At the PET-MAD-S 1.6 (machine-learned potential) level, VZrTi2Si8 [Amm2, No. 38] shows a volume of 14.4 A^3/atom.
According to PBEsol, ordered AlAs0.5P0.5 [R3m, No. 160] has an elastic stiffness coefficient c13 of 42.40 GPa, an elastic stiffness coefficient c33 of 152.7 GPa and an elastic stiffness coefficient c44 of 37.25 GPa.
At the r²SCAN+rVV10 level, IrAl3 [Pm-3m, No. 221] shows a near-Fermi-level density of states (DOS, window half-width ≈ 0.2 eV) of 0.249 states/eV per atom, a mean Fermi velocity ⟨v_F⟩ of 9.888 10⁵ m/s, a G_Hill of 76.03 GPa, a Hill-averaged Young's modulus of 199.2 GPa, a ν (Hill average) of 0.310 and a longitudinal wave speed c_L in a polycrystal of 5.865 km/s.
According to MACE-MPA-0 (machine-learned potential), ordered Sn0.5Ge0.5Te [C2, No. 5] has a formation energy per atom of -0.20 eV atom⁻¹.
At the PBE+D3(BJ) level, trigonal Se [P3221] shows a volume of 24.4 A^3/atom. Measurements on it find a volume of 27.10 Å³/atom (diffraction).
At the PBEsol level, strontium lanthanum gallate (SrLaGaO4) [I4mm, No. 107] (biaxial ε_∥ = +1.5%, (110) plane) shows a unit-cell edge length a of 3.846 Å, a lattice parameter c of 12.67 Å, a theoretical density of 6.386 g/cm^3, an average nearest-neighbor distance of 2.123 Å, a distance from lanthanum to the closest atom in its first coordination shell of 2.404 Å and a maximum distance from La to its first-shell neighbors of 2.774 Å. When unstrained SrLaGaO4 (K2NiF4 type, I4/mmm) is measured, the density is 6.388 g/cm³.
According to LAK, Ag4InBi [R3] (remark: doubtful: it includes the strain energy of another functional's geometry) has a formation energy per atom of 0.19 eV atom⁻¹.
At the r2SCAN level, Bi2RuFeO6 [R3] (-0.8% uniaxial strain along [0001]) shows a mean transverse strain ε_trans of 0.171 %.
According to PET-OMat-S+D3(BJ) (machine-learned potential), Ba2SrTi3O9 [P4mm, No. 99] (biaxial ε_∥ = +2.4%, (001) plane) has a strain energy of 12.71 meV atom⁻¹ and a mean biaxial stress (tension positive) of 6.536 GPa.
According to revPBE+D3(BJ), ordered HgS0.5Se0.5 [P3m1, No. 156] has a volume of 27.4 A^3/atom.
At the PET-OMat-S (machine-learned potential) level, ordered Hg0.25Mg0.75S0.5Se0.5 [Cmm2, No. 35] shows a formation energy per atom of -1.03 eV atom⁻¹.
At the HSEsol level, a sheet of P2Se3 shows a calculated bandgap of 2.62 eV.
At the GW (G0W0@PBE) level, Ga2SeS [R3m] (+3.38% shear strain between [1-100] and [0001]) shows a calculated bandgap of 2.10 eV.
According to r2SCAN, sodium disulfide (NaS) [P-62m, No. 189] (at p = 6 GPa) has a volume of 19.2 A^3/atom. As measured, NaS (R-3m) at ambient pressure has a volume of 26.23 Å³/atom (diffraction).
According to PBEsol, gallium antimonide (GaSb) [P4/mmm, No. 123] has a volume of 23.0 A^3/atom.
At the PBEsol level, MgHgSeTe [R3m] shows a G_Hill of 13.60 GPa, a Hill-averaged Young's modulus of 36.84 GPa, an elastic stiffness coefficient c11 of 69.33 GPa, an elastic stiffness coefficient c12 of 35.78 GPa and an elastic stiffness coefficient c13 of 27.50 GPa.